DFT results

Within PET-OMat-S (machine-learned potential), VTa8 in I4/mmm is found to have a formation energy of 0.02 eV per atom.
YBa5C6 in C2/m was studied in GGA-PBEsol, where its mean distance from the C site to its first shell of neighbours equals 2.418 Å.
Within PET-OMat-S (machine-learned potential), NiCaSi2 in Cmcm is found to have a formation energy of -0.59 eV per atom.
Within TM, Sn2SrRb2S4 in C2/m (+1% biaxial strain parallel to (001)) is found to have a calculated band gap of 0.91 eV.
Within GGA-PBEsol, ordered AlP0.4As0.4Sb0.2 in C2 (cell parameters taken from Ga5P2As2Sb) is found to have a bulk modulus of 79 GPa.
C5H3Br2N in Fmm2 was studied in r2SCAN+D3(BJ), where its calculated smallest direct gap equals 3.998 eV.
Within r²SCAN, MgHf4N2O in P-6m2 is found to have a density of states within about 0.2 eV of the Fermi level of 0.283 states/eV per atom.
Within GGA-PBEsol, fct PtFe is found to have a lowest optical phonon at the zone centre (negative if imaginary) of 167.2 cm⁻¹.
Within rev-vdW-DF2, SnHf3S5Te3 in P3m1 is found to have a density of states within about 0.4 eV of the Fermi level of 0.316 states/eV per atom.
Within DFT-LDA, Pt4Zr2HfGe4 in Immm (remark: doubtful: it includes the strain energy of another functional's geometry) is found to have a formation energy of -0.81 eV per atom.
Within PET-OMat-S (machine-learned potential), In2PdRh in Fm-3m is found to have an energy relative to the P4/mmm (form 1) structure of 13.21 meV/atom.
C22H18O2 in P-1 was studied in SG4 (remark: doubtful), where its hole mass (harmonic mean over directions) equals 4.042 m_e.
Rb2TeCl4Br2 in I4/mmm was studied in vdW-DF3-opt1, where its formation energy equals -1.44 eV per atom.
Cu3SbSe4 in I-42m was studied in DFT-LDA (remark: doubtful: it includes the strain energy of another functional's geometry), where its formation energy equals 0.00 eV per atom. Experimentally, Cu3SbSe4 (I-42m) has a formation enthalpy of -178.6 kJ/mol (powder, 298 K, EMF).
In4Ag3Ni5 in P3m1 was studied in GGA-PBEsol, where its formation energy equals 0.01 eV per atom.
Within HISS, NiLaO6Br in P312 (cell parameters taken from LaNiO6I) is found to have a bulk modulus of 109 GPa.
Al2In5N3As4 in R3m was studied in r²SCAN, where its density of states within about 0.4 eV of the Fermi level equals 0.071 states/eV per atom.
Co4RhRuSc2C2 in I4/mmm was studied in SOGGA, where its net magnetic moment equals 0.10 μB per atom.
Within GGA-PBEsol, RuIrNi4Al2C in P4/mmm (+3.6% uniaxial strain along [110]) is found to have a volume of 11.6 Å³ per atom.
Within EAM (force field), Cu6Ni6Ag2Co in Fmm2 (at p = 4 GPa) is found to have a volume of 12.0 Å³ per atom.
BiCdBa6Sb in P-6 was studied in SevenNet-0 (machine-learned potential), where its bulk modulus equals 20 GPa.
ordered AlAs0.8P0.2 in I-4 was studied in GFN1-xTB (tight binding), where its elastic constant C44 equals 40.88 GPa, its Poisson's ratio (Hill average) equals 0.307, its Vickers hardness (empirical estimate) equals 4.548 GPa, its longitudinal speed of sound in a polycrystal equals 5.493 km/s, its transverse speed of sound in a polycrystal equals 2.899 km/s and its elastic Debye temperature equals 346.6 K.
Within non-SCC DFTB+LJ (tight binding), C52H62Si2 in P-1 is found to have a calculated smallest direct gap of 0.737 eV.
Within HSE06+D3, ordered In0.625Ga0.375Se0.875S0.125 in P3m1 (at p = 0.5 GPa) is found to have a volume of 27.2 Å³ per atom.